First-principles data

| compound | space group | case | functional | remark | result | measured |
|---|---|---|---|---|---|---|
| WTiS2Se2 | P-6m2 | - | LDA | - | average volume per atom 18.7 Å3/atom | - |
| BaSrTi2O6 | Fm-3m | - | GGA-PBEsol | - | average volume per atom 12.3 Å3/atom | - |
| CdNiCl4 | C2/m | uniaxial [010] strain of -1.2% | rVV10 | - | magnetic moment 0.33 μB per atom | - |
| InSbSeTe2 | - | nanosheet, biaxially strained in plane by +6% | GGA-PBE | - | me* 0.15 m₀ | - |
| TaS2 | P6_3mc | - | PBE+D3(BJ) | - | average volume per atom 18.6 Å3/atom | TaS2 (Fmm2): volume = 35.06 Å³/atom (diffraction) |
| CeTi2Ga2Sb | P4mm | - | GGA-PBEsol | - | mean density of states in a window of roughly ±0.2 eV centred on EF 1.658 states/eV per atom; spin polarization P close to the Fermi level 44.09 %; largest single-site spin moment (m_max) 0.629 μB | - |
| SiGe | C2/m | -1.5% biaxial strain in the (100) plane | PET-OMat-S (machine-learned potential) | - | average volume per atom 21.5 Å3/atom | - |
| TiMoTe4 | P-6m2 | applied [1-100]–[11-20] shear of +2.25% | LDA | - | mean density of states in a window of roughly ±0.2 eV centred on EF 0.361 states/eV per atom | - |
| MgGeO3 | I4/mcm | at 5 GPa | GGA-PBE | - | theoretical bandgap 2.52 eV | MgGeO3 (Pbca) at ambient pressure: optical gap = 5.68 eV (polycrystal, 295 K, diffuse reflectance) |
| K2CoC2O6 | Fdd2 | - | PBE+U | - | magnetic moment 0.27 μB per atom | - |
| cubic BaTiO3 | Pm-3m | - | GGA-PBEsol | doubtful | harmonic average of the effective mass of holes over crystal directions 1.126 m₀ | - |
| Sn2SiGeSe8 | - | nanosheet, biaxially strained in plane by +2.4% | PW91 | - | theoretical minimum direct energy gap 0.409 eV | - |
| 3C-SiC | F-43m | uniaxial [001] strain of +2.4% | rSCAN | - | wavenumber of the lowest-lying optical phonon at the Brillouin zone centre (negative if imaginary) 786.6 cm⁻¹ | - |
| zincblende SnSi | - | -4.5% equibiaxial strain in (111), other strain components zero | PET-MAD-S 1.6+D3(BJ) (machine-learned potential) | - | strain energy Es 53.96 meV per atom; average in-plane normal stress (+ tensile, − compressive) -7.889 GPa | - |
| MnCo | P-6m2 | constrained to the TiCo lattice | LDA | - | magnetic moment 1.79 μB per atom | - |
| elpasolite Cs2AgBiCl6 | - | - | GGA-PBE | - | average volume per atom 32.7 Å3/atom | volume = 31.43 Å³/atom (293 K, diffraction) |
| InGaTeSe | Ima2 | uniaxial [100] strain of -1% | r²SCAN | - | strain energy Es 0.575 meV per atom; uniaxial tensile stress (negative in compression) -0.638 GPa | - |
| ZrS2 | - | nanosheet, biaxially strained in plane by +3% | HSE06@PBE | - | theoretical minimum direct energy gap 2.244 eV | - |
| Ga6SbBi5 | Pmm2 | uniaxial [100] strain of +0.8% | MACE-MPA-0 (machine-learned potential) | - | average volume per atom 32.2 Å3/atom | - |
| Pb5SSeTe3 | I4mm | - | PET-OMAD-S (machine-learned potential) | - | E_f -0.41 eV atom⁻¹ | - |
| Ge-I | - | - | GFN1-xTB (tight binding) | - | Voigt–Reuss–Hill shear modulus 33.27 GPa; Young's modulus E in the Hill approximation 86.05 GPa; elastic stiffness constant C11 104.4 GPa; elastic stiffness constant C12 51.94 GPa; elastic stiffness constant C44 39.01 GPa; Poisson's ratio νH in the Hill approximation 0.293 | shear modulus = 54.8 GPa, Young's modulus = 128 GPa, C11 = 128.9 GPa (single crystal, 300 K), C12 = 48.2 GPa (single crystal), C44 = 67 GPa (cubic, single crystal, 298 K, adiabatic), Poisson's ratio = 0.26 (diamond, 300 K) |
| Sr2SnTiO6 | P4/mmm | - | AM05 | doubtful | harmonic average of the effective mass of holes over crystal directions 1.081 m₀ | - |
| hexagonal La2O3 | P-3m1 | biaxially strained by -3% in the (11-20) plane | MACE-MPA-0 (machine-learned potential) | - | strain energy Es 12.88 meV per atom; average in-plane normal stress (+ tensile, − compressive) -4.295 GPa | - |
| TiMoSSe3 | P3m1 | constrained to the WMoSSe3 lattice | optB88-vdW | doubtful | mean density of states in a window of roughly ±0.2 eV centred on EF 0.285 states/eV per atom | - |
| Y3Sc2InN6 | P2/m | - | r²SCAN | - | average volume per atom 13.4 Å3/atom | - |
| In2AlGaSb4 | P3m1 | - | PET-OMAD-S (machine-learned potential) | without LO-TO splitting | maximum zone-center phonon frequency (no LO-TO splitting) 301 cm⁻¹ | - |
| TiNb5W2C4 | Pm | uniaxial [001] strain of -0.8% | AM05 | - | mean density of states in a window of roughly ±0.4 eV centred on EF 0.427 states/eV per atom; strain energy Es 0.989 meV per atom; uniaxial tensile stress (negative in compression) -2.818 GPa | - |
| Ga2TeSe | R3m | - | PBE+D3 | - | elastic stiffness constant C33 30.76 GPa; elastic stiffness constant C44 11.46 GPa | - |
| GeSi3 | P3m1 | biaxially strained by -2.4% in the (0001) plane | RPBE | - | average volume per atom 20.8 Å3/atom | - |
| ScTaO4 | Cmc21 | at 15 GPa | r²SCAN | - | longest Sc–X distance (X = first-shell neighbor) 2.386 Å; volume strain εV -10.35 % | - |
| YScSb4 | Amm2 | biaxially strained by -3.6% in the (100) plane | optB88-vdW | - | average volume per atom 26.0 Å3/atom | - |
| KLaZr2O6 | Pmma | biaxially strained by +1.5% in the (001) plane | HSE06@PBE | - | theoretical minimum direct energy gap 5.268 eV | - |